DFT results

Within DFT (PBEsol), MgZnSnGeO6 in R3 (at a pressure of 4 GPa) is found to have a length of lattice vector a of 5.122 Å, a unit cell dimension c of 13.73 Å, a crystallographic density Dx of 6.020 g/cm^3, an average nearest-neighbor distance ⟨dNN⟩ of 1.943 Å, a distance from magnesium to the closest atom in its first coordination shell of 2.043 Å and a maximum distance from Mg to its first-shell neighbors of 2.128 Å.

Cu2MnGaTe4 in I-4 was studied in DFT (PBEsol), where its length of lattice vector a equals 5.939 Å, its unit cell dimension c equals 11.99 Å, its crystallographic density Dx equals 5.987 g/cm^3, its average nearest-neighbor distance ⟨dNN⟩ equals 2.557 Å, its distance from gallium to the closest atom in its first coordination shell equals 2.638 Å and its maximum distance from Ga to its first-shell neighbors equals 2.638 Å.

Within DFT (PBEsol), Ag5As in R32 ((0001) biaxial strain, ε = +1.6%) is found to have a length of lattice vector a of 5.113 Å, a unit cell dimension c of 13.68 Å, a crystallographic density Dx of 9.876 g/cm^3, an average nearest-neighbor distance ⟨dNN⟩ of 2.841 Å, a distance from arsenic to the closest atom in its first coordination shell of 2.847 Å and a maximum distance from As to its first-shell neighbors of 2.952 Å.

Within DFT (PBE), LiMn2N2F2 in Cm (remark: not the ground state) is found to have a length of lattice vector a of 9.790 Å, a unit cell dimension b of 6.184 Å, a unit cell dimension c of 6.612 Å, a crystallographic density Dx of 3.728 g/cm^3, an average nearest-neighbor distance ⟨dNN⟩ of 1.882 Å and a lattice angle β of the conventional cell of 125.5 deg.

Ta3Ga2 in P4/mbm was studied in DFT (PBE), where its length of lattice vector a equals 6.904 Å, its unit cell dimension c equals 3.515 Å, its crystallographic density Dx equals 13.53 g/cm^3, its average nearest-neighbor distance ⟨dNN⟩ equals 2.577 Å, its distance from tantalum to the closest atom in its first coordination shell equals 2.617 Å and its maximum distance from Ta to its first-shell neighbors equals 2.745 Å.

Within DFT (PBEsol), Pb2FeAsO6 in Fm-3m (at a pressure of 5 GPa) is found to have a length of lattice vector a of 7.699 Å, a crystallographic density Dx of 9.331 g/cm^3, an average nearest-neighbor distance ⟨dNN⟩ of 2.041 Å and a mean distance between the arsenic site and the 6 closest atoms of 1.852 Å.

When Au2P3 (C2/m) is measured, a = 5.863, b = 14.439, c = 4.674 Å (X-ray diffraction, on the paper's own axes). Within r2SCAN meta-GGA, Au2P3 in C2/m (+4.5% axial strain in the [001] direction) is found to have a length of lattice vector a of 5.821 Å, a unit cell dimension b of 14.20 Å, a unit cell dimension c of 4.944 Å, a crystallographic density Dx of 8.316 g/cm^3, an average nearest-neighbor distance ⟨dNN⟩ of 2.270 Å and a distance from phosphorus to the closest atom in its first coordination shell of 2.214 Å.

As measured, RbCl (cubic, Fm-3m) has a density of 2.76 g/cm³ (298 K). CsCl-type RbCl was studied in DFT (PBEsol), where its length of lattice vector a equals 3.888 Å, its crystallographic density Dx equals 3.417 g/cm^3, its average nearest-neighbor distance ⟨dNN⟩ equals 3.367 Å, its distance from chlorine to the closest atom in its first coordination shell equals 3.367 Å and its maximum distance from Cl to its first-shell neighbors equals 3.367 Å.